* Hg4Zn4Se7S in P1: LDA average volume per atom 24 Å^3/atom
* monoclinic Ga2ZnSiAsP3 in Cm: HSE06 average volume per atom 20 Å^3/atom
* fluorite-type SrCl2 in Fm-3m, -1.5% biaxial strain in the (001) plane: HSE06@PBE theoretical VBM–CBM gap 6.7 eV [expt.: unstrained SrCl2 (Fm-3m): band gap 7.5 eV (Cl K and L2)]
* monoclinic ordered Mg0.5Zn0.25Cd0.25Se in Cm: PBEsol average ε_∞ 5.964, static refractive index n(0) averaged over directions 2.442
* orthorhombic Au2V in Immm: PET-OMat-S (machine-learned potential) (remark: not the ground state; doubtful: it relaxed to a cell whose proportions differ from the given one's by over 8%) K_0 127 GPa
* orthorhombic ordered Ba0.5Sr0.5PtGaSn2 in Amm2: PBEsol average volume per atom 24 Å^3/atom
* CaPdSb2O6 in R3, on the lattice of CaPdBi2O6: LDA theoretical VBM–CBM gap 0.8 eV
* cubic Ni2TiSi in Fm-3m: r²SCAN calculated density 6.778 g/cc, mean nearest-neighbour distance 2.487 Å, a-axis lattice constant 5.743 Å, mean Si-site bond distance (CN = 8) 2.487 Å